DFT results

Within r²SCAN, Au5ZnSn intermetallic [P4/mmm] is found to have a Drude plasma frequency of 6.97 eV, a square root of the mean-square Fermi velocity of 10.4 ×10⁵ m/s, a λ × ρ_0 of 10.9 ×10⁻¹⁶ Ω m², a min. plasma freq. of 6.81 eV, a maximum plasma energy ħω_p of 7.04 eV and a ρ × λ (best axis) of 10.8 ×10⁻¹⁶ Ω m². Within r²SCAN, calcium manganese carbide (CaMn2C2) [Fddd] is found to have a Drude plasma frequency of 2.14 eV, a square root of the mean-square Fermi velocity of 2.07 ×10⁵ m/s, a λ × ρ_0 of 23.7 ×10⁻¹⁶ Ω m², a min. plasma freq. of 2.07 eV, a maximum plasma energy ħω_p of 2.26 eV and a ρ × λ (best axis) of 20.0 ×10⁻¹⁶ Ω m². Within r²SCAN, Hf2ZrRu [P4/mmm] is found to have a Drude plasma frequency of 4.79 eV, a square root of the mean-square Fermi velocity of 4.65 ×10⁵ m/s, a λ × ρ_0 of 10.4 ×10⁻¹⁶ Ω m², a min. plasma freq. of 3.95 eV, a maximum plasma energy ħω_p of 5.16 eV and a ρ × λ (best axis) of 8.93 ×10⁻¹⁶ Ω m². Ta2MoRh intermetallic [P4/mmm] was studied in r²SCAN, where its Drude plasma frequency equals 5.10 eV, its square root of the mean-square Fermi velocity equals 5.04 ×10⁵ m/s, its λ × ρ_0 equals 10.1 ×10⁻¹⁶ Ω m², its min. plasma freq. equals 4.92 eV, its maximum plasma energy ħω_p equals 5.19 eV and its ρ × λ (best axis) equals 9.57 ×10⁻¹⁶ Ω m². V2CoNi6 intermetallic [Fmmm] was studied in r²SCAN, where its Drude plasma frequency equals 2.56 eV, its square root of the mean-square Fermi velocity equals 1.97 ×10⁵ m/s, its λ × ρ_0 equals 16.6 ×10⁻¹⁶ Ω m², its min. plasma freq. equals 1.74 eV, its maximum plasma energy ħω_p equals 2.97 eV and its ρ × λ (best axis) equals 12.6 ×10⁻¹⁶ Ω m². LaNiAl intermetallic [P21/c] was studied in r²SCAN, where its Drude plasma frequency equals 2.18 eV, its square root of the mean-square Fermi velocity equals 3.22 ×10⁵ m/s, its λ × ρ_0 equals 35.7 ×10⁻¹⁶ Ω m², its min. plasma freq. equals 1.85 eV, its maximum plasma energy ħω_p equals 2.68 eV and its ρ × λ (best axis) equals 26.4 ×10⁻¹⁶ Ω m². La4GeSe2S [Imma] was studied in r2SCAN+rVV10, where its Drude plasma frequency equals 3.62 eV, its square root of the mean-square Fermi velocity equals 5.97 ×10⁵ m/s, its λ × ρ_0 equals 23.2 ×10⁻¹⁶ Ω m², its min. plasma freq. equals 3.57 eV, its maximum plasma energy ħω_p equals 3.66 eV and its ρ × λ (best axis) equals 22.6 ×10⁻¹⁶ Ω m². calcium lanthanum zinc silicide (CaLaZn2Si2) [P-3m1] was studied in r²SCAN, where its Drude plasma frequency equals 2.65 eV, its square root of the mean-square Fermi velocity equals 3.67 ×10⁵ m/s, its λ × ρ_0 equals 28.2 ×10⁻¹⁶ Ω m², its min. plasma freq. equals 1.45 eV, its maximum plasma energy ħω_p equals 3.08 eV and its ρ × λ (best axis) equals 21.3 ×10⁻¹⁶ Ω m². Within r2SCAN+rVV10, palladium ditelluride [Pnnm] is found to have a Drude plasma frequency of 4.16 eV, a square root of the mean-square Fermi velocity of 5.90 ×10⁵ m/s, a λ × ρ_0 of 17.8 ×10⁻¹⁶ Ω m², a min. plasma freq. of 3.60 eV, a maximum plasma energy ħω_p of 4.55 eV and a ρ × λ (best axis) of 14.4 ×10⁻¹⁶ Ω m². Experiment gives PdTe2 (P-3m1) a plasma energy of 4.5 eV (roughly, in the basal plane, at a low temperature, from the optical conductivity's spectral weight, on a single crystal). Within r²SCAN, La2Rh5Sb2 [P4/mmm] is found to have a Drude plasma frequency of 3.18 eV, a square root of the mean-square Fermi velocity of 4.52 ×10⁵ m/s, a λ × ρ_0 of 24.7 ×10⁻¹⁶ Ω m², a min. plasma freq. of 3.15 eV, a maximum plasma energy ħω_p of 3.23 eV and a ρ × λ (best axis) of 23.8 ×10⁻¹⁶ Ω m². Within r²SCAN, uranium vanadium nitride (UVN2) [Pnma] is found to have a Drude plasma frequency of 0.94 eV, a square root of the mean-square Fermi velocity of 1.16 ×10⁵ m/s, a λ × ρ_0 of 69.1 ×10⁻¹⁶ Ω m², a min. plasma freq. of 0.80 eV, a maximum plasma energy ħω_p of 1.07 eV and a ρ × λ (best axis) of 57.0 ×10⁻¹⁶ Ω m². Within r²SCAN, yttrium rhodium iridium boride (YRhIrB2) [I-4m2] is found to have a Drude plasma frequency of 5.05 eV, a square root of the mean-square Fermi velocity of 7.43 ×10⁵ m/s, a λ × ρ_0 of 14.8 ×10⁻¹⁶ Ω m², a min. plasma freq. of 4.49 eV, a maximum plasma energy ħω_p of 6.01 eV and a ρ × λ (best axis) of 10.9 ×10⁻¹⁶ Ω m². Within r²SCAN, vanadium chromium germanide (VCr2Ge) [P42/mmc] is found to have a Drude plasma frequency of 3.25 eV, a square root of the mean-square Fermi velocity of 3.27 ×10⁵ m/s, a λ × ρ_0 of 15.8 ×10⁻¹⁶ Ω m², a min. plasma freq. of 2.85 eV, a maximum plasma energy ħω_p of 3.93 eV and a ρ × λ (best axis) of 11.9 ×10⁻¹⁶ Ω m². ScMg3Au12 intermetallic [P4/mmm] was studied in r²SCAN, where its Drude plasma frequency equals 6.06 eV, its square root of the mean-square Fermi velocity equals 8.44 ×10⁵ m/s, its λ × ρ_0 equals 12.0 ×10⁻¹⁶ Ω m², its min. plasma freq. equals 4.91 eV, its maximum plasma energy ħω_p equals 6.56 eV and its ρ × λ (best axis) equals 10.7 ×10⁻¹⁶ Ω m². iridium(IV) sulfide [C2/m] was studied in r²SCAN, where its Drude plasma frequency equals 2.04 eV, its square root of the mean-square Fermi velocity equals 2.73 ×10⁵ m/s, its λ × ρ_0 equals 33.4 ×10⁻¹⁶ Ω m², its min. plasma freq. equals 1.52 eV, its maximum plasma energy ħω_p equals 2.36 eV and its ρ × λ (best axis) equals 25.2 ×10⁻¹⁶ Ω m². Within r²SCAN, titanium iridium phosphide (TiIrP) [Pnma] is found to have a Drude plasma frequency of 1.52 eV, a square root of the mean-square Fermi velocity of 2.48 ×10⁵ m/s, a λ × ρ_0 of 56.7 ×10⁻¹⁶ Ω m², a min. plasma freq. of 1.19 eV, a maximum plasma energy ħω_p of 1.76 eV and a ρ × λ (best axis) of 46.6 ×10⁻¹⁶ Ω m². Within r2SCAN+rVV10, monoclinic Cr3Te4 is found to have a Drude plasma frequency of 2.09 eV, a square root of the mean-square Fermi velocity of 3.57 ×10⁵ m/s, a λ × ρ_0 of 45.5 ×10⁻¹⁶ Ω m², a min. plasma freq. of 1.76 eV, a maximum plasma energy ħω_p of 2.31 eV and a ρ × λ (best axis) of 39.9 ×10⁻¹⁶ Ω m². Within r²SCAN, CaPtIn3 intermetallic [Pnma] is found to have a Drude plasma frequency of 3.37 eV, a square root of the mean-square Fermi velocity of 6.52 ×10⁵ m/s, a λ × ρ_0 of 29.6 ×10⁻¹⁶ Ω m², a min. plasma freq. of 2.29 eV, a maximum plasma energy ħω_p of 4.64 eV and a ρ × λ (best axis) of 16.1 ×10⁻¹⁶ Ω m². Within r²SCAN, calcium platinum gallium silicide (Ca2Pt3Ga4Si) [P-4m2] is found to have a Drude plasma frequency of 5.06 eV, a square root of the mean-square Fermi velocity of 7.01 ×10⁵ m/s, a λ × ρ_0 of 13.8 ×10⁻¹⁶ Ω m², a min. plasma freq. of 3.02 eV, a maximum plasma energy ħω_p of 5.82 eV and a ρ × λ (best axis) of 10.4 ×10⁻¹⁶ Ω m². Within r²SCAN, Sr2Zn5Ga intermetallic [Cmcm] is found to have a Drude plasma frequency of 3.40 eV, a square root of the mean-square Fermi velocity of 4.15 ×10⁵ m/s, a λ × ρ_0 of 19.2 ×10⁻¹⁶ Ω m², a min. plasma freq. of 2.66 eV, a maximum plasma energy ħω_p of 3.97 eV and a ρ × λ (best axis) of 14.1 ×10⁻¹⁶ Ω m². Within r²SCAN, PtAu6In [Amm2] is found to have a Drude plasma frequency of 6.47 eV, a square root of the mean-square Fermi velocity of 9.00 ×10⁵ m/s, a λ × ρ_0 of 11.9 ×10⁻¹⁶ Ω m², a min. plasma freq. of 5.29 eV, a maximum plasma energy ħω_p of 7.66 eV and a ρ × λ (best axis) of 9.66 ×10⁻¹⁶ Ω m². Nb5VRu6 [Immm] was studied in r²SCAN, where its Drude plasma frequency equals 3.92 eV, its square root of the mean-square Fermi velocity equals 3.88 ×10⁵ m/s, its λ × ρ_0 equals 13.9 ×10⁻¹⁶ Ω m², its min. plasma freq. equals 3.33 eV, its maximum plasma energy ħω_p equals 4.68 eV and its ρ × λ (best axis) equals 9.97 ×10⁻¹⁶ Ω m². Mn4Co5Zn [P4/mmm] was studied in r²SCAN, where its Drude plasma frequency equals 3.07 eV, its square root of the mean-square Fermi velocity equals 2.34 ×10⁵ m/s, its λ × ρ_0 equals 14.2 ×10⁻¹⁶ Ω m², its min. plasma freq. equals 0.75 eV, its maximum plasma energy ħω_p equals 3.72 eV and its ρ × λ (best axis) equals 9.66 ×10⁻¹⁶ Ω m². Sc2Co2Sn intermetallic [Immm] was studied in r²SCAN, where its Drude plasma frequency equals 3.07 eV, its square root of the mean-square Fermi velocity equals 3.69 ×10⁵ m/s, its λ × ρ_0 equals 22.2 ×10⁻¹⁶ Ω m², its min. plasma freq. equals 1.94 eV, its maximum plasma energy ħω_p equals 4.42 eV and its ρ × λ (best axis) equals 11.8 ×10⁻¹⁶ Ω m².